DFT results

Task: estimate the r²SCAN+rVV10 result for hexagonal LaHBr2 in P63/mmc, hexagonal.
Answer: mean electron effective mass 4.30 electron masses

Q: What does r²SCAN give for orthorhombic BaRh2O4 in Pmmn, orthorhombic?
A: The mean electron effective mass is 1.30 electron masses.

Q: What does r²SCAN+rVV10 give for triclinic C24H16Cu2FeI4N8 in P-1, triclinic?
A: The mean electron effective mass is 2.80 electron masses.

Task: estimate the r²SCAN result for tetragonal MgRuTaO6 in P42nm, tetragonal.
Answer: mean electron effective mass 3.30 electron masses

Task: estimate the r²SCAN+U+rVV10 result for trigonal CsMnScCl6 in P312, trigonal.
Answer: mean electron effective mass 19.00 electron masses

Q: What does r²SCAN+rVV10 give for triclinic Ba(AsF6)2 in P1, triclinic?
A: The mean electron effective mass is 0.97 electron masses.

Task: estimate the r²SCAN+rVV10 result for monoclinic SiSe2 in P21/c, monoclinic.
Answer: mean electron effective mass 0.65 electron masses

Task: estimate the r²SCAN result for rhombohedral Na4Pa3UN8 in R-3m, rhombohedral.
Answer: mean electron effective mass 18.00 electron masses

Q: What does r²SCAN give for monoclinic LiNbO3 in C2/m, monoclinic?
A: The mean electron effective mass is 4.50 electron masses.

Task: estimate the r²SCAN+rVV10 result for orthorhombic C5H5CuN4 in Pca21, orthorhombic.
Answer: mean electron effective mass 12.00 electron masses

Task: estimate the r²SCAN+U result for rhombohedral ZnMnIn2O6 in R3, rhombohedral.
Answer: mean electron effective mass 1.60 electron masses

Task: estimate the r²SCAN+rVV10 result for C16H40As2N2Se6 in P-1.
Answer: mean electron effective mass 3.30 electron masses

Q: What does r²SCAN give for orthorhombic RbNaNiAs2 in Cmcm, orthorhombic?
A: The mean electron effective mass is 0.36 electron masses.

Task: estimate the r²SCAN+rVV10 result for monoclinic C12H9I2N3Pb in Cc, monoclinic.
Answer: mean electron effective mass 3.10 electron masses

Q: What does r²SCAN give for Ag3AuSe2 in I4132?
A: The mean electron effective mass is 0.21 electron masses.

Task: estimate the r²SCAN result for orthorhombic NaCuThS3 in Cmcm, orthorhombic.
Answer: mean electron effective mass 1.20 electron masses

Task: estimate the r²SCAN+rVV10 result for rhombohedral Tl4HoTm3S8 in R-3m, rhombohedral.
Answer: mean electron effective mass 0.85 electron masses

Task: estimate the r²SCAN+rVV10 result for tetragonal RbLiHgSe2 in I-4m2, tetragonal.
Answer: mean electron effective mass 0.18 electron masses

Task: estimate the r²SCAN+rVV10 result for triclinic C32H22F10N2O6 in P-1, triclinic.
Answer: mean electron effective mass 24.00 electron masses

Q: What does r²SCAN give for rhombohedral CsVF6 in R-3m, rhombohedral?
A: The mean electron effective mass is 22.00 electron masses.

Task: estimate the r²SCAN result for RbNp(AsO4)2 in R-3.
Answer: mean electron effective mass 8.20 electron masses

Task: estimate the r²SCAN result for tetragonal Ba2Cu2TeSF2 in P4mm, tetragonal.
Answer: mean electron effective mass 0.43 electron masses

Task: estimate the r²SCAN result for Zn3N2 in Ia-3.
Answer: mean electron effective mass 0.04 electron masses
In experiments on Zn3N2 (Ia-3), the electron mass is 0.08 m_e (film).

Task: estimate the r²SCAN+rVV10 result for tetragonal Tl2SnCl2F2 in I4/mmm, tetragonal.
Answer: mean electron effective mass 0.73 electron masses

Task: estimate the r²SCAN result for orthorhombic NaAlOS in Pmc21, orthorhombic.
Answer: mean electron effective mass 0.36 electron masses

Task: estimate the r²SCAN result for monoclinic TlRu(SO4)2 in C2/m, monoclinic.
Answer: mean electron effective mass 43.00 electron masses

Q: What does r²SCAN+rVV10 give for tetragonal Rb2TaCl6 in I4/mmm, tetragonal?
A: The mean electron effective mass is 1.80 electron masses.

Q: What does r²SCAN+rVV10 give for monoclinic C4H4MnN8O2 in P21/c, monoclinic?
A: The mean electron effective mass is 3.30 electron masses.

Task: estimate the r²SCAN+rVV10 result for triclinic C5H11O6P in P-1, triclinic.
Answer: mean electron effective mass 1.30 electron masses

Task: estimate the r²SCAN result for triclinic SrCuCr2O8 in P-1, triclinic.
Answer: mean electron effective mass 12.00 electron masses

Q: What does r²SCAN+rVV10 give for monoclinic C14H12Br2HgN2O4 in C2/c, monoclinic?
A: The mean electron effective mass is 2.30 electron masses.

Task: estimate the r²SCAN+rVV10 result for orthorhombic SrS3 in Aea2, orthorhombic.
Answer: mean electron effective mass 1.10 electron masses